Within r²SCAN, of the electrons alone, at long wavelengths, LiBaTeF (P4/nmm) is found to have a birefringence of 0.131 and a refractive index of 2.085.
CsCaLuF6 (F-43m) was studied in r²SCAN, of the electrons alone, at long wavelengths, where its birefringence equals 0.000 and its refractive index equals 1.449.
Within HSE06, of the electrons alone, at long wavelengths, NaAgF4 (I4/mcm) is found to have a birefringence of 0.060 and a refractive index of 1.548.
Na₃(N₃)₂F (#164) was studied in HSE06, of the electrons alone, at long wavelengths, where its birefringence equals 0.281 and its refractive index equals 1.452.
TlTaBr₆Cl₂ (#2) was studied in r²SCAN, of the electrons alone, at long wavelengths, where its birefringence equals 0.525 and its refractive index equals 2.214.
anglesite (lead sulfate) (#62) was studied in HSE06, of the electrons alone, at long wavelengths, where its birefringence equals 0.022 and its refractive index equals 1.806. In the lab, PbSO4 (Pnma) shows a size of the birefringence of 0.017 (anglesite, at 589 nm, gamma minus alpha) and a refractive index of 1.89 (anglesite, at 589 nm).
boron oxide (B₂O₃) (#5) was studied in r²SCAN, of the electrons alone, at long wavelengths, where its birefringence equals 0.124 and its refractive index equals 1.431. In the lab, B2O3 (amorphous) shows a refractive index of 1.459. In the lab, B2O3 (hexagonal, P3121) shows a size of the birefringence of 0.033.
Within r²SCAN, of the electrons alone, tantalum oxytrifluoride (TaOF₃) (#63) is found to have a birefringence of 0.260 and a refractive index of 1.763.
Within r²SCAN, of the electrons alone, LaBrCl₂ (#11) is found to have a birefringence of 0.109 and a refractive index of 1.957.
Within r²SCAN, of the electrons alone, Al₂Te₅ (#12) is found to have a birefringence of 1.213 and a refractive index of 3.165.
beryllium metaphosphate (BeP₂O₆) (#88) was studied in r²SCAN, of the electrons alone, at long wavelengths, where its birefringence equals 0.005 and its refractive index equals 1.466.
barium metaniobate (BaNb₂O₆) (#12) was studied in r²SCAN, of the electrons alone, where its birefringence equals 0.062 and its refractive index equals 2.024.
phosphorus oxynitride (PON) (#62) was studied in HSE06, of the electrons alone, at long wavelengths, where its birefringence equals 0.231 and its refractive index equals 1.684.
Within r²SCAN, of the electrons alone, at long wavelengths, lead cyanamide (PbCN₂) (#62) is found to have a birefringence of 0.662 and a refractive index of 2.400.
Within r²SCAN, of the electrons alone, at long wavelengths, BaYCuTe₃ (#63) is found to have a birefringence of 0.188 and a refractive index of 2.850.
Within r²SCAN, of the electrons alone, at long wavelengths, 3R-MoS2 (R3m) is found to have a birefringence of 1.418 and a refractive index of 3.443. As measured, it has a refractive index of 4.12 (3-layer polytype, at 1520 nm, in the basal plane, s-SNOM imaging of waveguide modes). As measured, MoS2 (layered, uniaxial, P63/mmc) has a size of the birefringence of 1.34 (at 1550 nm, optically negative, spectroscopic ellipsometry).